barium iron tantalate (P4/mmm), H dopant on an O site (next to 2 Fe), dopant: H, 16.7% by GGA-PBE (remark: doubtful) → net μ_spin per cell 2.135 μB, largest local spin magnetic moment μ_spin 1.980 μB
CdHgTe2, (11-20) film, about 7 Å thick ({110} on the underlying cubic axes), with S for the outermost Te by GGA-PBE → conduction band minimum below the vacuum level 4.99 eV
AuGaAl (R-3m), (11-20) slab, 4.3-Å-thick slab by GGA-PBE → work function φ 4.34 eV
ZnCd3Sn2O8 (Pm) by MACE-MPA-0 (machine-learned potential) → frequency of the highest optical mode at Γ in the computed cell 595.0 cm⁻¹
low quartz (silicon(IV) oxide), N dopant on an O site, sublattice concentration 1/18 by GGA-PBE (remark: doubtful) → largest local spin magnetic moment μ_spin 0.542 μB
Ta2NbWMo2 (Cmm2), (0 1 0) slab, 6.9-Å-thick slab by r²SCAN+D3(BJ) → work function φ 4.81 eV
Ge2SSe3 (C2) by r²SCAN → unit cell dimension a 10.97 Å, b 5.947 Å, lattice constant c 5.847 Å
cubic K2AgSbCl6 by PBEsol+D3 → atomic volume 27.7 A^3/atom
LaYNb2O8 (P2) by r²SCAN → ΔHf -3.49 eV/atom
Bi2Sb2SeTe5 (Cm), neutral Sb monovacancy (next to 3 Se and 3 Te), supercell of 30 atoms by r²SCAN+rVV10 → calculated largest energy gap near the Fermi level 0.599 eV, calculated ε(lowest unoccupied) − ε(highest occupied) 0.000 eV
germanium(IV) oxide (I41/amd), (0 0 1) slab, 11.4-Å-thick slab by rigid-ion Morse (force field) → E_surf 1.64 J/m^2
calcium nitride fluoride (R-3m) by HSE06@PBE → calculated Eg (direct) 2.990 eV
Ta2O5 (Cmmm), Mo substituting for Ta, 1 in 8 by r²SCAN (remark: doubtful: it includes the strain energy of another functional's geometry) → energy of substitution 3.85 eV
orthorhombic MgGeN2 (Pna21), (100) surface, 13.9 Å film by PET-OMat-S (machine-learned potential) → E_surf 1.60 J/m^2
InAl6 (C2/m), (1 0 0) slab, 9.4-Å-thick slab by GGA-PBEsol → D(E) averaged from about 0.2 eV below to about 0.2 eV above EF 0.513 states/eV per atom
Ga2AlN3 (R3), Si dopant on a Ga site (site 2 of 2), sublattice concentration 1/16 by PBE+D3(BJ) → calculated largest energy gap near the Fermi level 2.462 eV, calculated ε(lowest unoccupied) − ε(highest occupied) 0.000 eV [experiment: Ga2AlN3 (alloy, P63mc): band gap 4.09 eV (film, photoluminescence peak)]
InAlSb2 (R3m), (11-20) slab, 9.0-Å-thick slab by PW91 → conduction band minimum below the vacuum level 4.00 eV
Sc2InAlN4 (P2/m), Sr dopant on a Sc site (site 1 of 2), at a (001) biaxial strain of -0.5% (ordered structure's axes), site fraction 1/8 by HSE → calculated largest energy gap near the Fermi level 2.031 eV, calculated ε(lowest unoccupied) − ε(highest occupied) 0.000 eV
BaCdPF (P4/nmm), (100) surface, 6.4 Å film by HSE06@PBE → conduction band minimum below the vacuum level 2.75 eV
NiCu2 (Immm), (0 1 0) slab, 3.5-Å-thick slab by r²SCAN → work function φ 4.87 eV
ThOs2Si2 (I4/mmm) by GGA-PBEsol → D(E) averaged from about 0.4 eV below to about 0.4 eV above EF 0.493 states/eV per atom
CuPt-ordered InAlP2 (R3m) by GGA-PBEsol → calculated bandgap energy 1.27 eV [experiment: Al0.5In0.5P (alloy, F-43m): smallest direct gap 2.61 eV (film, 6e+17 carriers per cm³, p-type cladding layer in laser structure, photoreflectance)]
CaZrCo4Si4 (C2/m), (0 1 0) slab, 5.7-Å-thick slab by GGA-PBE → calculated bandgap energy 0.00 eV
WMo3O12 (Cm), two-dimensional crystal, 1 monolayer by HSE06@PBE → calculated bandgap energy 2.76 eV
WMo (Cmmm), (1 0 0) slab, 4.7-Å-thick slab by GGA-PBE (remark: doubtful: it includes the strain energy of another functional's geometry) → E_surf 3.81 J/m^2
D019 YAl3 (P63/mmc), (0001) surface, 4.6 Å film by r²SCAN → work function φ 3.66 eV
γ-TiCu by GGA-PBE → unit cell dimension a 3.123 Å, lattice constant c 5.926 Å, density 6.402 g cm⁻³, average nearest-neighbor distance ⟨dNN⟩ 2.606 Å, shortest interatomic distance 2.568 Å [experiment: a = 3.12, c = 5.92 Å (B11); TiCu (amorphous): density 6.25 g/cm³]
MoSi2-type Au2Al by EAM (force field) → atomic volume 17.4 A^3/atom
Mg6CoNi2 (P2) by GGA-PBEsol → calculated bandgap energy 0.00 eV
hafnium(IV) silicate (I41/amd), (1 1 0) slab, 9.3-Å-thick slab by GGA-PBEsol → average nearest-neighbor distance ⟨dNN⟩ 1.726 Å, height difference between the highest and lowest nuclei in the film 8.892 Å, shortest interatomic distance 1.632 Å
FeCo (Cmmm) by GGA-PBE → atomic volume 11.4 A^3/atom [experiment: FeCo (Pm-3m): volume 11.66 Å³/atom (diffraction)]
indium(II) selenide (R3m), two-dimensional crystal, layer count 3 by PBE+D3(BJ) → valence band maximum below the vacuum level 5.48 eV